At the PBE+D3 level, AuTe2I (space group Pmma) (-1.6% uniaxial strain along [010]) (remark: doubtful) shows a DOS within ~0.2 eV of EF of 0.178 states/eV per atom.
Experimentally, Cu (Fm-3m) at ambient pressure has a band gap of 0 eV (a metal, no gap). At the DFT (PBEsol) level, fcc Cu (at 4 GPa) shows a computed bandgap energy of 0.00 eV.
According to PET-OMat-S (machine-learned potential), Cs4ZnCl6 (space group Im-3m) (+3% uniaxial strain along [001]) has a mean atomic volume of 44.0 A^3/atom.
At the rVV10 level, PbGeO2 (space group P4/nmm) shows a mean atomic volume of 18.1 A^3/atom.
According to r2SCAN+D3(BJ), Ge11C (space group P3m1) has a formation enthalpy of 0.23 eV/atom.
At the DFT (r2SCAN) level, CsKClI (space group R3m) shows an orientationally averaged effective hole mass (harmonic average) of 1.638 m_0.
At the DFT (PBE) level, Ni2CoSn (space group F-43m) (remark: not the ground state) shows a DOS within ~0.2 eV of EF of 1.437 states/eV per atom, an average vF of 2.103 10⁵ m/s, a spin polarization P close to the Fermi level of -58.23 % and a largest local magnetic moment (spin contribution) of 1.006 μB.
Experimentally, Pt3Fe (Pm-3m) has a volume of 14.42 Å³/atom (diffraction). According to DFT (PBEsol), L12 Pt3Fe (space group Pm-3m) (remark: not the ground state) has a mean atomic volume of 14.4 A^3/atom.
According to DFT (PBE), Sc5Al2N7 (space group C2/m) has an average distance from the Al site to its 6 nearest neighbors of 2.147 Å.
At the DFT (r2SCAN) level, Ti2SiGe (space group Pmmm) (+0.5% biaxial strain in the (001) plane) shows a DOS within ~0.2 eV of EF of 0.534 states/eV per atom.
According to PET-OMAD-S+D3(BJ) (machine-learned potential), Sr2BiTaO6 (space group R-3) (+3% biaxial strain in the (0001) plane) has an E_strain of 22.95 meV per atom and a mean in-plane stress σ∥ (positive = tensile) of 8.264 GPa.
According to WC, a nanosheet of GeSe (remark: doubtful) has an electron effective mass of 0.12 m_0.
According to PET-MAD-S 1.6 (machine-learned potential), Li4ZrS3O (space group Cmc2_1) (+1.6% uniaxial strain along [100], other dimensions held) has an E_strain of 0.960 meV per atom and an applied uniaxial stress (σ > 0 for tension) of 1.081 GPa.
Experimentally, GaP0.25As0.75 (alloy, F-43m) has an electron mass of 0.15 m_e (5.7e+18 carriers per cm³, 300 K, n-type, reflectivity and Faraday rotation). According to DFT (PBE), Ga4PAs3 (space group Amm2) (+1.2% uniaxial strain along [100]) has an electron effective mass of 0.03 m_0.
According to DFT (PBE), GeSi7C8 (space group P3m1) (remark: doubtful: it includes the strain energy of another functional's geometry) has a formation enthalpy of -0.18 eV/atom.
At the DFT (PBE) level, In5AlP6 (space group Pm) (+1% biaxial strain in the (001) plane) shows a lattice parameter a of 7.271 Å, a cell parameter along the b axis of 4.200 Å, a c of 10.13 Å, a mass density of 4.224 g/cm³, an average nearest-neighbor distance ⟨dNN⟩ of 2.521 Å and a shortest In–X distance (X in the first shell) of 2.563 Å.
According to DFT (r2SCAN), RbLiMgF4 (space group P4/mmm) (at 8 GPa) has an electron effective mass of 0.59 m_0.
When NaSn2 (C2/m) is measured, the volume is 28.91 Å³/atom (150 K, diffraction). According to PBE+D3, NaSn2 (space group I4/mmm) has a mean atomic volume of 27.1 A^3/atom.
According to B3LYP, TiGeO4 (space group Cmmm) (+1.6% biaxial strain in the (001) plane) has a computed bandgap energy of 3.10 eV.
At the DFT (PBEsol) level, a nanosheet of Bi4Sb2Te9 (+0.5% biaxial strain in its plane) shows an average nearest-neighbor distance ⟨dNN⟩ of 3.043 Å, a vertical height h between the lowest and highest atoms of 7.464 Å, a shortest Te–X distance (X in the first shell) of 2.968 Å and a distance from Te to its farthest first-shell neighbor of 3.234 Å.
At the DFT (PBEsol) level, Ru5Cu3 (space group Im-3m) shows a lattice parameter a of 5.909 Å, a mass density of 11.20 g/cm³, an average nearest-neighbor distance ⟨dNN⟩ of 2.559 Å, a shortest Ru–X distance (X in the first shell) of 2.559 Å and a distance from Ru to its farthest first-shell neighbor of 2.559 Å.
At the DFT (PBE) level, La2PdZn (space group P4/mmm) shows a mean atomic volume of 25.8 A^3/atom.
At the DFT (PBE) level, SrLaScO4 (space group I4mm) shows a mean atomic volume of 14.9 A^3/atom.
At the vdW-DF-cx level, VTaGe2Si2 (space group C2) shows a formation enthalpy of -0.29 eV/atom.